Calculated properties

[GW (G0W0@r2SCAN)] KLiCu2Br4 (I222, No. 23), (0 0 1) facet, 4.2 Å film: computed smallest direct gap = 5.911 eV
[optB88-vdW] SnGeSe3 (P-31m, No. 162), Bi_{Sn}, 1 in 6 (remark: doubtful: the cells may differ in a second way, such as a distortion that only some of them made, so their differences needn't come from the stated change): density of states within about 0.4 eV of the Fermi level = 0.296 states/eV per atom
[r²SCAN] CaMg2S3 (Immm, No. 71), (0 1 0) facet, 10.8 Å film: ionization energy = 5.45 eV
[rVV10] Hf2VS4Se2 (C2/m): energy of formation = -1.28 eV/atom
[DD-PBE0] β-InSe (P63/mmc, No. 194): computed widest gap near the Fermi level = 1.261 eV, computed gap between filled and empty levels = 1.261 eV; vs measured: band gap = 1.34 eV (12 K, photoluminescence)
[LDA] Sc3CoAg2 (Cmmm, No. 65), Vac_{Sc}× (14-fold site), 36-atom cell: density of states within about 0.4 eV of the Fermi level = 0.776 states/eV per atom
[HSE] TaVO5 (Pnma, No. 62), C_{O} (site 3 of 4), 1 in 20 (remark: doubtful: differences from other cells or methods may come from unequal k-meshes, smearings or other settings): largest spin moment on one atom = 0.896 μB
[r²SCAN] InCuGa2O4 (P-1, No. 2), N_{O} (site 2 of 4), 1 in 16: lattice constant a = 2.978 Å, lattice constant b = 5.169 Å, lattice constant c = 12.64 Å, mean distance from the doped site to its 4 nearest neighbours = 1.977 Å, change in volume per atom = -0.115 %
[r²SCAN] CaGa4O7 (C2/c), C substituting for Ga (site 2 of 2), 1 in 8: net spin moment of the cell = 1 μB, largest spin moment on one atom = 0.141 μB
[r²SCAN] Sr2Pt2GaAl (Ibam, No. 72): volume = 23.3 Å³/atom
[MACE-MPA-0 (machine-learned potential)] BaGaP2O8 (C2/m, No. 12), P_{i}×, 36-atom cell, from the pure elements: defect formation energy = -3.41 eV
[r2SCAN+D3(BJ)] Mg6ZnHgSe6Te2 (Cm, No. 8) (remark: doubtful: it includes the strain energy of another functional's geometry): energy of formation = -1.13 eV/atom
[HSE] InGa3P2Sb2 (P-4m2), Ge substituting for Ga (next to 4 Sb), 1 in 12: computed widest gap near the Fermi level = 0.496 eV, computed gap between filled and empty levels = 0.000 eV
[GGA-PBEsol] NaLi2Ca6N3Se3 (C2/m, No. 12) (remark: doubtful: it relaxed to a cell whose proportions differ from the given one's by over 8%): volume = 18.7 Å³/atom
[r2SCAN+D3(BJ)] SnS2 (R-3m, No. 166), Zr_{Sn} (site 1 of 2), 1 in 12 (remark: doubtful): lattice constant c = 53.57 Å
[GGA-PBEsol] MnFeGe (Pnma, No. 62), (0 0 1) facet, 11.2 Å film: work function = 4.45 eV
[vdW-DF-C09] TiSnSe4 (C2/m, No. 12), ultrathin sheet, 1 layer (remark: doubtful: the cells may differ in a second way, such as a distortion that only some of them made, so their differences needn't come from the stated change): work function = 5.97 eV
[HSE] MgZn5Se4Te2 (P31m, No. 157), Sb_{Se} (site 1 of 2), 1 in 12 (remark: doubtful: it includes the strain energy of another functional's geometry): substitution energy = 3.14 eV
[vdW-DF] In6PAs2Sb3 (P3m1), N substituting for P, 1 in 4 (remark: doubtful: it includes the strain energy of another functional's geometry): substitution energy = 1.87 eV
[HSE] SrZrPt2 (P4/mmm, No. 123) (remark: doubtful: it includes the strain energy of another functional's geometry): energy of formation = -1.00 eV/atom
[PET-OMat-S (machine-learned potential)] La3Cu4Al4 (I-42m, No. 121), Ni_{Cu}, 1 in 12: substitution energy = -0.37 eV
[GGA-PBEsol] LaScP2, (11-20)-oriented slab, about 12 Å thick (on the ordered crystal's own axes): lattice constant a = 6.853 Å, lattice constant b = 6.896 Å, mean distance to the nearest neighbour = 2.670 Å, height between the outermost atoms = 10.03 Å
[DD-r2SCANH] ZnSnO3 (R32, No. 155), Ge_{Sn}, 25% Ge: computed widest gap near the Fermi level = 4.222 eV, computed gap between filled and empty levels = 4.222 eV; vs measured: ZnSnO3 (phase not stated): band gap = 3.5 eV (1e+20 carriers per cm³)
[r²SCAN] CoPtNi5 (R3m, No. 160), (11-20) facet, 3.8 Å film (remark: doubtful: it includes the strain energy of another functional's geometry): surface energy = 2.21 J/m2